Calculated properties

1. alpha-zinc molybdenum oxide: PBE a 7.065 Å, lattice parameter b 8.497 Å, c 10.004 Å, lattice angle α 99.02 deg, angle between the a and c axes 106.27 deg, lattice angle γ 102.16 deg
2. cubic titanium(IV) bromide: HSE06 a 12.374 Å [experiment: a = 11.27 Å (D1_1 (SnI4 type), diffraction)]
3. CdI2-type ferrous iodide: revTPSS m_spin(Fe) 3.42 μ_B [experiment: ordered moment 3.7 μB (for Fe)]
4. Heusler SnTiCo2 (space group Fm-3m): HSEsol atomic volume 14 Å³/atom [experiment: volume 13.91 Å³/atom (diffraction)]
5. B2 IrAl (space group Pm-3m): PBE0 a 2.984 Å [experiment: a = 2.988 Å (polycrystal, X-ray diffraction)]
6. barium manganese trioxide (space group P63mc): BLYP (remark: the highest of several in any direction) long-wavelength LO phonon frequency ω_LO 632 cm⁻¹
7. K4Nb2S11 (space group Pca21): PBE0 atomic volume 27 Å³/atom [experiment: volume 25.87 Å³/atom (293 K, diffraction)]
8. hcp Tb (space group P63/mmc): optB88-vdW effective isotropic shear modulus μ 23.6 GPa, E (polycrystalline average) 59.7 GPa, ν (polycrystalline) 0.265, single-crystal elastic constant C11 72.8 GPa, single-crystal elastic constant C12 23.9 GPa, single-crystal elastic constant C13 26.0 GPa [experiment: shear modulus 22.1 GPa (CRC handbook value), Young's modulus 57.5 GPa (hcp), Poisson's ratio 0.258 (single crystal, Hill average of measured single-crystal constants), C11 69.24 GPa (α, close-packed hexagonal, single crystal, 300 K), C12 24.98 GPa (α, close-packed hexagonal, single crystal, 300 K), C13 21.8 GPa (hexagonal, single crystal, 298 K)]
9. orthorhombic elemental iodine, on the r2SCAN+rVV10 structure: G₀W₀@r2SCAN theoretical min. direct gap 2.31 eV [experiment: band gap 1.3 eV]
10. Rh3Th (space group Pm-3m): HSEsol net magnetic moment μ 0.0 μ_B/atom
11. L12 Rh3Zr: PBE formation enthalpy -0.7 eV atom⁻¹
12. cubic Laves phase Co2Zr: RPBE a 6.972 Å [experiment: a = 6.95 Å (C15)]